Calculated properties

When TaS2 [Cmcm] is calculated with MS-PBEl, the density of electronic states g(E) within roughly 0.4 eV on either side of the Fermi level is 0.616 states/eV per atom.
When an Al1 B1 P2(1 0 0) slab [Pmn2₁] (5.2 Å thick film) is calculated with r2SCAN, the valence band maximum below the vacuum level is 5.69 eV.
We ran HSE06 on a neutral Au vacancy defect in Au₂In₆Sn intermetallic [P3̄m1] (periodic cell with 36 atoms) and found that its density of electronic states g(E) within roughly 0.4 eV on either side of the Fermi level is 0.318 states/eV per atom.
When Ge1 Mg2 N4 Ti1 [Pmn2₁] is calculated with PET-OMat-S+D3(BJ) (machine-learned potential), the Debye temperature (elastic) is 603.2 K.
We ran HSE06 on the (100) surface of β-WB [Cmcm] (7.9 Å film) and found that its density of electronic states g(E) within roughly 0.2 eV on either side of the Fermi level is 0.318 states/eV per atom.
We ran v2-sregTM on titanium selenide (Ti₅Se₈) [C2/m] and found that its density of electronic states g(E) within roughly 0.4 eV on either side of the Fermi level is 0.689 states/eV per atom.
We ran r2SCAN on Fe replacing Al (site 1 of 2) in D022 TaAl₃ (1 out of 27) and found that its density of electronic states g(E) within roughly 0.4 eV on either side of the Fermi level is 0.232 states/eV per atom, its spin polarisation near the Fermi level is -16.80 %, its net magnetic moment of the simulation cell (spin only) is 3.874 μB and its highest spin moment of any atom is 3.120 μB.
We ran PBEsol+DMFT on In replacing Ni in spinel Ni₂GeO₄ (1 out of 8) and found that its long-time d-shell moment in the paramagnet (maximum over sites) is 1.886 μB and its maximum short-time (τ = 0) d-shell moment is 1.918 μB.
When Li substituting for Ag in Nb6PtAg [Pm-3] (1 in 4) is calculated with r2SCAN, the density of electronic states g(E) within roughly 0.4 eV on either side of the Fermi level is 0.976 states/eV per atom.
When a neutral Al vacancy defect in Ca₅Ag₂Al intermetallic [Fmmm] (periodic cell with 32 atoms) is calculated with HSEsol, the density of electronic states g(E) within roughly 0.4 eV on either side of the Fermi level is 0.568 states/eV per atom.
We ran PBEsol on the (101̄0) face of SrNiCu₂ intermetallic [R3̄m] (4.7 Å thick film) and found that its density of electronic states g(E) within roughly 0.2 eV on either side of the Fermi level is 0.532 states/eV per atom.
We ran r²SCAN+rVV10+SOC on the (10-10) surface of BeZn2STe2 [P63mc] (10.4 Å film) (remark: doubtful: it includes the strain energy of another functional's geometry) and found that its specific surface energy is 0.36 J m-2.
We ran SevenNet-l3i5 (machine-learned potential) on neutral Au on the Nb site in NbRuAu intermetallic [Cmcm] (36 atoms per supercell, pure elements as reference) and found that its formation enthalpy is 1.15 eV.
We ran r²SCAN+SOC on a neutral Zr vacancy defect in Sc₂ZrAl₅ intermetallic [I4/mmm] (periodic cell with 32 atoms) and found that its density of electronic states g(E) within roughly 0.4 eV on either side of the Fermi level is 0.490 states/eV per atom.
When MoPt2-type WPt₂ is calculated with r²SCAN-L, the density of electronic states g(E) within roughly 0.4 eV on either side of the Fermi level is 0.522 states/eV per atom.
We ran SCAN+rVV10 on the (10-11) surface of MgMn2F6 [R-3] (9.2 Å film) (remark: doubtful: it includes the strain energy of another functional's geometry) and found that its specific surface energy is 0.46 J m-2.
When Hf1 S2 Sn1 Te2 [P3̄m1] is calculated with rVV10 (remark: doubtful), the density of electronic states g(E) within roughly 0.4 eV on either side of the Fermi level is 0.252 states/eV per atom.
We ran PET-MAD-S 1.6 (machine-learned potential) on a neutral Ga vacancy defect (next to 1 Ga and 3 N) in Al1 Ga3 N1 P3 [R3m] (32 atoms per supercell, pure elements as reference) and found that its formation enthalpy is 1.54 eV.
We ran HSE12+SOC on a sheet of WMoSSe3 [Pmc21] (2 layers) (remark: doubtful) and found that its valence band maximum below the vacuum level is 5.81 eV.
When the (1 1 0) face of Mo₈Ru intermetallic [I4/mmm] (13.2 Å thick film) is calculated with WC, the WF is 4.55 eV.
We ran r²SCAN+SOC on a Cd1 Mg1 S1 Se1(1 1 0) slab [P4/mmm] (10.9 Å thick film) and found that its valence band maximum below the vacuum level is 5.16 eV.
We ran PBEsol on RhPt₃ intermetallic [I4/mmm] and found that its calculated E_gap is 0.00 eV.
We ran sX-LDA on the (11-20) surface of ZnAl4As4Se [R3m] (4.0 Å film) (remark: doubtful: it includes the strain energy of another functional's geometry) and found that its specific surface energy is 0.71 J m-2.
When an ordered Zr₀.₅Ti₁.₅Ge(1 0 0) slab [I4mm] (5.6 Å thick film) is calculated with r²SCAN+SOC, the WF is 3.76 eV.
When a neutral Si vacancy defect (site 1 of 3) in lanthanum iridium palladium silicide (La₂Ir₃PdSi₄) [P4̄m2] (30 atoms per supercell, pure elements as reference) is calculated with r²SCAN-L (remark: doubtful: it includes the strain energy of another functional's geometry), the formation enthalpy is 2.04 eV.
We ran PBEsol on the (010) surface of Cu2SnS3 [Imm2] (22.8 Å film) and found that its valence band maximum below the vacuum level is 4.79 eV. Experiment gives Cu2SnS3 (Cc) an ionisation energy of 5.18 eV (powder, photoemission yield spectroscopy).
When Te replacing I (next to 1 Li and 2 Sc) in lithium scandium iodide (LiScI₄) [C2/m] (1 out of 24) is calculated with r²SCAN+D3(BJ), the energy of substitution is 1.95 eV.
We ran BEEF-vdW on Ca replacing Ba in BaZn₅ intermetallic [Cmcm] (1 out of 4) and found that its density of electronic states g(E) within roughly 0.4 eV on either side of the Fermi level is 0.412 states/eV per atom.
We ran r²SCAN+rVV10 on Pb substituting for Al (site 2 of 5) in GaAl5As4Sb2 [P3m1] (1 in 20) (remark: doubtful: the moment doesn't fit the electron count, so bands are partly filled on this k-mesh) and found that its net magnetic moment of the simulation cell (spin only) is 0.556 μB and its highest spin moment of any atom is 0.057 μB.
When the (100) surface of Zr2Rh2Au [P4/mbm] (11.0 Å film) is calculated with optB86b-vdW (remark: doubtful: it includes the strain energy of another functional's geometry), the specific surface energy is 2.06 J m-2.
We ran HSE12s+SOC on NbW₂Mo₃ intermetallic [Cmmm] and found that its calculated E_gap is 0.00 eV.
When Sr replacing Mo in Cr3Si-type Mo₃Si (1 out of 24) is calculated with r2SCAN, the density of electronic states g(E) within roughly 0.4 eV on either side of the Fermi level is 0.485 states/eV per atom.